Computed values

formula	space group	system	lab value	theory	remark	result
TiWO5 (titanium tungsten oxide)	#38	+1.2% biaxial strain in the (001) plane	-	GGA-PBE	doubtful	DOS within ~0.2 eV of EF 0.081 states/eV per atom
GaAlSb2 (gallium aluminum antimonide)	#115	-	-	GGA-PBEsol	-	C33 80.51 GPa; C44 37.94 GPa
Ag-Co-Ni compound AgCo2Ni	#25	-	-	PET-OMat-S (machine-learned potential)	-	softest optical mode frequency at q = 0 (negative if unstable) 97.12 1/cm
NiSi (nickel silicide)	#59	-	NiSi (Pnma): volume = 12.10 Å³/atom (diffraction)	GGA-PBE	-	atomic volume 11.7 Å^3/atom
Ga2Al2P3As	#38	+2.4% uniaxial strain along [010]	-	DFT-LDA	-	atomic volume 20.7 Å^3/atom
W3MoO12 (tungsten molybdenum oxide)	#107	-2.4% uniaxial strain along [110]	-	r²SCAN	-	energy difference ΔE with respect to the unstrained lattice 5.942 meV/atom; uniaxial tensile stress (negative in compression) -5.475 GPa
Ge2Sb2SeSTe3	#8	at 2 GPa	-	r²SCAN	-	a 13.09 Å; unit cell dimension b 5.790 Å; c-axis lattice parameter 9.304 Å; theoretical density 5.808 g cm⁻³; mean distance to the closest neighbouring atom 2.676 Å; d_min(S–first shell) 2.545 Å
Dy2Ni6Ge3 (dysprosium nickel germanide)	#189	-	-	GGA-PBE	-	atomic volume 15.3 Å^3/atom
La-Ni-Cd compound LaNi2Cd4	#136	-	-	GGA-PBE	-	net magnetization 0.00 μB/atom
SnS2 (tin sulfide)	-	two-dimensional structure, on the lattice of WS2	-	rev-vdW-DF2	-	E_vac − EF 5.75 eV
HfTe2 (hafnium telluride)	#164	+2.4% uniaxial strain along [0001]	-	rev-vdW-DF2	without LO-TO splitting	maximum zone-center phonon frequency (no LO-TO splitting) 173 1/cm
Rh5B4 (rhodium boride)	#194	-1.5% uniaxial strain along [11-20], other dimensions held	-	r²SCAN	doubtful	DOS within ~0.4 eV of EF 0.307 states/eV per atom